Calculated properties

Calculations on Ir2Rh7 (P-31m) with PBEsol yield a N(E) within ~0.4 eV of E_F of 1.237 states/eV per atom.
With HSE12s, we obtain for a neutral tellurium vacancy (site 2 of 2) in Y6Si2AsTe3 (P-1, #2) (36-atom supercell) a N(E) within ~0.4 eV of E_F of 0.260 states/eV per atom.
With HSE06, we obtain for aluminum substituting for nickel in trinickel nitride (P6322, #182) (site fraction 1/18) a N(E) within ~0.4 eV of E_F of 0.301 states/eV per atom.
With PBEsol, we obtain for Sc2HfS4 (Cmmm, #65) a N(E) within ~0.4 eV of E_F of 0.404 states/eV per atom.
With PBEsol, we obtain for a neutral indium vacancy in CaIn2Bi (P4/mmm, #123) (32-atom supercell) a N(E) within ~0.4 eV of E_F of 0.453 states/eV per atom.
Calculations on a neutral zinc vacancy (site 1 of 2) in Sr4Pd5Zn3 (P-6m2, #187) (36-atom supercell) with r2SCAN+SOC yield a N(E) within ~0.4 eV of E_F of 0.359 states/eV per atom.
With HSE06, we obtain for arsenic substituting for selenium in Ba2Ag2NiO2Se2 (I4/mmm, #139) (site fraction 1/8) a N(E) within ~0.4 eV of E_F of 0.121 states/eV per atom, a net spin magnetic moment per cell of 8.054 μ_B and a maximum site-projected spin moment of 1.739 μ_B.
With PBEsol, we obtain for a neutral In-on-Y antisite in YCuIn5 (P4/mmm) (28-atom cell) a N(E) within ~0.4 eV of E_F of 0.438 states/eV per atom.
With PBEsol, we obtain for tantalum substituting for zirconium (site 2 of 3) in ordered Zr0.75Ti0.25Sb0.5As0.5 (P3m1, #156) (site fraction 1/12) a N(E) within ~0.4 eV of E_F of 0.354 states/eV per atom.
Calculations on ScAu8Ag2 (C2/m, #12) with r2SCAN yield a N(E) within ~0.4 eV of E_F of 0.272 states/eV per atom.
Calculations on barium cobaltate (R-3m, #166) with PBEsol yield a N(E) within ~0.4 eV of E_F of 0.577 states/eV per atom, a degree of spin polarisation around E_F of -63.12 % and a maximum site-projected spin moment of 0.797 μ_B. As measured, BaCoO3 (P63/mmc) has an ordered moment of 0.53 μB (for Co, by neutron diffraction, on a powder).
With optPBE-vdW, we obtain for CaMg2Rh (Pnma, #62) a N(E) within ~0.4 eV of E_F of 0.504 states/eV per atom.
Calculations on HfZr2NbS8 (C2/m, #12) with LDA yield a N(E) within ~0.4 eV of E_F of 0.305 states/eV per atom.
Calculations on a neutral tin vacancy in Sr5Ga2Sn (Fmmm, #69) (32-atom supercell) with r2SCAN yield a N(E) within ~0.4 eV of E_F of 0.819 states/eV per atom.
Calculations on mercury substituting for gold (site 3 of 4) in Pd3Au8 (C2/m, #12) (site fraction 1/24) with PBEsol yield a N(E) within ~0.4 eV of E_F of 0.323 states/eV per atom.
Calculations on molybdenum substituting for tantalum in HfTaAg (P4/nmm, #129) (site fraction 1/8) with PBEsol yield a N(E) within ~0.4 eV of E_F of 0.772 states/eV per atom.
With r2SCAN+D3(BJ), we obtain for arsenic substituting for sulfur (site 1 of 2) in ordered ZrS0.5Se1.25Te0.25 (P3m1, #156) (site fraction 1/6) a N(E) within ~0.4 eV of E_F of 0.192 states/eV per atom.
Calculations on S substituting for B (9-fold site) in Fe3B4 (Immm) (1 in 20) with r2SCAN yield a N(E) within ~0.4 eV of E_F of 0.464 states/eV per atom, a degree of spin polarisation around E_F of -29.37 %, a net spin magnetic moment per cell of 27.81 μ_B and a maximum site-projected spin moment of 2.503 μ_B.
With PBEsol, we obtain for indium substituting for vanadium in Rb2VCl5Br (I4mm, #107) (site fraction 1/4) a N(E) within ~0.4 eV of E_F of 0.354 states/eV per atom, a degree of spin polarisation around E_F of 88.37 %, a net spin magnetic moment per cell of 2 μ_B and a maximum site-projected spin moment of 0.707 μ_B.
Calculations on lead substituting for titanium in TiPdTe4 (P-3m1, #164) (site fraction 1/4) with vdW-DF2 yield a N(E) within ~0.4 eV of E_F of 0.466 states/eV per atom.
With PBEsol, we obtain for antimony substituting for bismuth in Sc4GeCBi (P21/m, #11) (site fraction 1/4) a N(E) within ~0.4 eV of E_F of 0.600 states/eV per atom.
Calculations on indium substituting for cadmium in SnCdSe2 (P4/mmm, #123) (site fraction 1/8) with r2SCAN yield a N(E) within ~0.4 eV of E_F of 0.191 states/eV per atom.
With HSE06, we obtain for InB4Sb5 (Cm) a N(E) within ~0.4 eV of E_F of 0.103 states/eV per atom.
With r2SCAN, we obtain for copper substituting for gold in Mg3Au (P63cm, #185) (site fraction 1/6) a N(E) within ~0.4 eV of E_F of 0.296 states/eV per atom.
With PBEsol, we obtain for a neutral Ga-on-Hf antisite (site 1 of 2) in Hf4GaAsN2 (P-6m2) (32-atom cell) a N(E) within ~0.4 eV of E_F of 0.339 states/eV per atom.
Calculations on a neutral Al vacancy in TiAlN (I-4m2) (30-atom cell) with PBEsol (remark: doubtful: the average over energy may be far from the value at the Fermi level itself, and can even change the other way) yield a N(E) within ~0.4 eV of E_F of 0.604 states/eV per atom.
Calculations on a neutral Ni-on-Au antisite in NiAu2Zn (P4/mmm) (32-atom cell) with HISS yield a N(E) within ~0.4 eV of E_F of 0.221 states/eV per atom.
Calculations on Zr2ScRhCu2Al3 (Amm2) with WC (remark: doubtful: the average over energy may be far from the value at the Fermi level itself, and can even change the other way) yield a N(E) within ~0.4 eV of E_F of 0.795 states/eV per atom.
Calculations on LaYRu4 (F-43m, #216) with HSE06 yield a N(E) within ~0.4 eV of E_F of 0.653 states/eV per atom.
With PBEsol, we obtain for iron substituting for vanadium in CsCl-type VRu (x_Fe = 12.5%) a N(E) within ~0.4 eV of E_F of 1.363 states/eV per atom, a degree of spin polarisation around E_F of -9.19 %, a net spin magnetic moment per cell of 3.717 μ_B and a maximum site-projected spin moment of 2.944 μ_B.
Calculations on silver substituting for platinum in Ir3Pt (C2/m, #12) (site fraction 1/9) with PBEsol yield a N(E) within ~0.4 eV of E_F of 1.047 states/eV per atom.
With r2SCAN, we obtain for Ti2V2AlN3 (P63/mmc, #194) a N(E) within ~0.4 eV of E_F of 0.531 states/eV per atom.